Computed values

Formula & Symmetry & System & Method & Remark & Result & measured \\
\hline
KHg$_{2}$Cl$_{5}$ & Immm & - & r2SCAN+D4 & - & calculated minimum direct band gap 1.682 eV & - \\
NaHSe (sodium hydrogen selenide) & Cc & - & r²SCAN & doubtful: it relaxed to a cell whose proportions differ from the given one's by over 8% & calculated minimum direct band gap 3.169 eV & - \\
AcInOSe2 & P4/nmm & - & AM05 & - & calculated minimum direct band gap 1.065 eV & - \\
KAlTe$_{2}$ & I4/mcm & - & DD-r2SCANH & - & calculated minimum direct band gap 3.053 eV & - \\
N (nitrogen) & P-1 & uniaxial [010] strain of +1.5%, laterally clamped & HSE06+D3(BJ) & - & calculated minimum direct band gap 9.229 eV; directional harmonic mean hole mass ⟨1/m$_{h}$*⟩⁻¹ 4.901 m₀ & N2 (Pa-3): optical gap = 8.5 eV (film, 6 K, VUV absorption) \\
PF3 & Ama2 & -1.5% biaxial strain in the (100) plane & LC-ωPBE & - & calculated minimum direct band gap 13.39 eV & - \\
Cs2BeSi & Cmcm & - & HSE06 & - & calculated minimum direct band gap 1.204 eV; directional harmonic mean hole mass ⟨1/m$_{h}$*⟩⁻¹ 0.510 m₀ & - \\
CuAl$_{3}$As$_{2}$Se$_{2}$ & P-4m2 & - & DD-RSH-CAM & - & calculated minimum direct band gap 2.325 eV & - \\
Sn4PtS10 & C2/m & - & evGW@r2SCAN & - & calculated minimum direct band gap 2.670 eV & - \\
C$_{5}$H$_{3}$I$_{2}$N & Fmm2 & under uniaxial strain of +0.75% in the [100] direction & DD-RSH-CAM & - & calculated minimum direct band gap 5.923 eV & - \\
Ca$_{8}$Te$_{3}$SeH$_{8}$ & C2/m & in the Sr$_{8}$Te$_{3}$SeH$_{8}$ lattice & AM05 & - & calculated minimum direct band gap 1.176 eV & - \\
Mg$_{4}$SnSe$_{5}$ & R-3m & +1.12% shear deformation between [0001] and [11-20] & HSE06 & - & calculated minimum direct band gap 1.995 eV; directional harmonic mean hole mass ⟨1/m$_{h}$*⟩⁻¹ 0.610 m₀ & - \\
GeBiTe3 & R-3 & - & HSE06+D3 & - & calculated minimum direct band gap 0.922 eV & - \\
LuTiNO$_{2}$ & Imma & - & HSE06 & - & calculated minimum direct band gap 1.368 eV; median ħω of optical transitions 6.239 eV & - \\
SnSe (tin monoselenide) & P2$_{1}$/m & under uniaxial strain of -2% in the [100] direction & HISS+SOC & - & calculated minimum direct band gap 0.994 eV; directional harmonic mean hole mass ⟨1/m$_{h}$*⟩⁻¹ 0.132 m₀ & unstrained SnSe (orthorhombic layered Pmcn, Pnma): smallest direct gap = 1.05 eV (300 K, polarised white-light reflection/transmission); unstrained SnSe (orthorhombic, Pnma): hole mass = 0.15 m_e (density-of-states) \\
Mg$_{5}$BeNiO$_{8}$ & Immm & - & GW (G0W0 from HSE06) & - & calculated minimum direct band gap 5.104 eV & - \\
Ag$_{4}$TeO$_{4}$S & P2$_{1}$3 & under 5 GPa pressure & GGA-PBEsol & - & calculated minimum direct band gap 1.246 eV & - \\
Sr$_{3}$TiSiO$_{7}$ & I4mm & - & HSE06 & - & calculated minimum direct band gap 3.683 eV & - \\
Hg2Cd2S3Se & Pmm2 & - & r²SCAN & - & calculated minimum direct band gap 0.409 eV & - \\
C$_{6}$H$_{7}$N$_{3}$OS & P2$_{1}$/c & under 3 GPa pressure & r2SCAN+D3(BJ) & - & calculated minimum direct band gap 2.335 eV & - \\
C$_{6}$Cl$_{4}$O$_{2}$ & P2$_{1}$/c & +4.5% (001) biaxial strain & HSE06+D3 & - & calculated minimum direct band gap 2.664 eV; strain energy per atom 1.201 meV per atom; average of the two in-plane principal stresses (tension taken as positive) 0.319 GPa & - \\
C$_{11}$H$_{13}$ClN$_{2}$O & P-1 & under uniaxial strain of +1.5% in the [100] direction & HSE06+D3 & - & calculated minimum direct band gap 4.190 eV & - \\
zinc-blende SrO & F-43m & - & HSE06 & doubtful: two programs disagree under PBEsol & calculated minimum direct band gap 4.751 eV & SrO (NaCl structure, Fm-3m): smallest direct gap = 5.79 eV (2 K, at X) \\
GeBi2Te4 & R-3m & -2.4% uniaxial strain along [11-20] & TASK & - & calculated minimum direct band gap 1.001 eV & unstrained GeBi2Te4 (trigonal, R-3m): band gap = 0.19 eV \\